crystal  space group  system  experiment  method  remark  result
Fe₂PtNi₉  #123  +4.5% equibiaxial strain in (100)  -  EAM (force field)  -  V/N 11 A^3/atom
tetragonal AgInS₂  -  +3% biaxial strain parallel to (110), zero out-of-plane strain  -  GGA-PBEsol  doubtful: the gap is so narrow that the bands may be inverted  electron effective mass 0.05 m₀
Cd₃SSeTe  #156  -  -  GGA-PBEsol  doubtful  C44 12.64 GPa; Poisson's ratio νH in the Hill approximation 0.384; longitudinal wave velocity of the polycrystalline aggregate 3.472 km/s; transverse elastic wave velocity in the polycrystal 1.507 km/s; Debye temperature ΘD from the average sound velocity 164.9 K
MoSn3S8  R-3m  -2.4% biaxial strain in the (11-20) plane  -  RPBE  doubtful: the run may have ended in a false, metastable or unconverged electronic or spin state  calculated E_gap 0.0 eV
Ti₂TaCo₃  #8  uniaxially strained by -0.8% along [001]  -  EAM (force field)  -  V/N 14 A^3/atom
ordered Ge₀.₂₅Si₀.₇₅  #25  -  -  PET-OMAD-S (machine-learned potential)  -  V/N 21 A^3/atom
Cs₆OCl₄  #167  uniaxially strained by +1.6% along [112̄0]  -  PET-OMAD-S (machine-learned potential)  -  total energy per atom referenced to zero strain 0.464 meV atom⁻¹; longitudinal stress in uniaxial tension (+) or compression (−) 0.250 GPa
hexagonal Ni₂In  #194  at 6 GPa  -  r²SCAN  -  volumetric strain -3.479 %
ordered TiS₀.₄Se₁.₆  #164  constrained to the Hf₅S₂Se₈ lattice  -  PBE+D3(BJ)  doubtful  DOS near EF (about ±0.4 eV) 0.324 states/eV per atom
ordered Ga₀.₇₅Al₀.₂₅N  #6  applied [010]–[001] shear of +4.5%  -  GFN1-xTB (tight binding)  -  total energy per atom referenced to zero strain 4.402 meV atom⁻¹; τ 2.445 GPa
HfWTi₂Si₄  #6  uniaxially strained by +1% along [010]  -  GGA-PBEsol  -  V/N 15 A^3/atom
MoSTe  #156  -  -  rev-vdW-DF2  -  DOS near EF (about ±0.4 eV) 0.126 states/eV per atom
SnBi₂Te₄  #22  -  -  GFN1-xTB (tight binding)  -  V/N 30 A^3/atom
TiVO₄  #113  +0.5% equibiaxial strain in (001)  -  GGA-PBEsol  -  out-of-plane strain normal to (001) -0.350 %
In₃GaAl₂N₆  #156  P3m1 site ordering, fraction of unlike pairs = 0%  -  PBE+D3  doubtful: it includes the strain energy of another functional's geometry  heat of formation -0.6 eV per atom
ScNbS₄  #10  +0.75% equibiaxial strain in (100)  -  rev-vdW-DF2  -  DOS near EF (about ±0.2 eV) 0.132 states/eV per atom; total energy per atom referenced to zero strain 1.021 meV atom⁻¹; direction-averaged in-plane stress σip (positive for tension) 1.117 GPa
TaMoS₄  #187  -  -  PBE+D3(BJ)  -  V/N 18 A^3/atom
InBN₂  #160  at 8 GPa  -  GGA-PBE  -  volumetric strain -4.553 %
InPbAsI₂  #187  constrained to the YPbAsI₂ lattice  -  HSE  -  calculated E_gap 0.0 eV
CaTi₂SnO₆  #225  -  -  MACE-MPA-0 (machine-learned potential)  -  heat of formation -2.8 eV per atom
Li2ZnSnS4  Pmn21  -  -  SCAN  -  electron effective mass 0.31 m₀
ordered SnS₁.₂₅Se₀.₇₅  #160  uniaxially strained by -0.75% along [11̄00]  unstrained SnS1.25Se0.75 (alloy, P-3m1): optical gap 1.71 eV (300 K, piezoreflectance)  HSE06@PBE  -  calculated minimum direct band gap 1.355 eV
CaRu₂ZrO₆  #155  -  -  MACE-MPA-0 (machine-learned potential)  -  lowest q = 0 optical phonon frequency ν_opt (minus sign if imaginary) -208.9 1/cm
In₆Ga₂Se₅S₃  #6  -0.8% equibiaxial strain in (001)  -  PBE+D3(BJ)  -  calculated minimum direct band gap 0.711 eV
LaLuO₃  #156  +1% equibiaxial strain in (0001)  -  GGA-PBEsol  -  out-of-plane strain normal to (0001) -1.164 %
BiMnO₃  #146  -  -  r²SCAN  not the ground state; doubtful: it includes the strain energy of another functional's geometry  heat of formation -1.7 eV per atom
MnPtS4  P2/m  on the lattice of TiPtS4  -  rev-vdW-DF2  -  magnetic moment 0.5 μB per atom
β-brass (CuZn)  Pm-3m  -  volume 12.77 Å³/atom (diffraction)  GGA-PBE  -  V/N 13 A^3/atom
Pt2Pd2GeSi3  Pm  -3% biaxial strain in the (001) plane  -  PET-OMAD-S (machine-learned potential)  -  V/N 15 A^3/atom
VNF  Cmmm  -  -  GGA-PBEsol  not the ground state  DOS near EF (about ±0.2 eV) 0.411 states/eV per atom; spin polarisation near the Fermi level 86.21 %
ordered Ge₀.₇₅Sn₀.₂₅  #115  -  -  GGA-PBEsol  -  DOS near EF (about ±0.2 eV) 0.071 states/eV per atom
wurtzite CdO  -  -  CdO (Fm-3m): volume 12.95 Å³/atom (diffraction)  r²SCAN  -  V/N 16 A^3/atom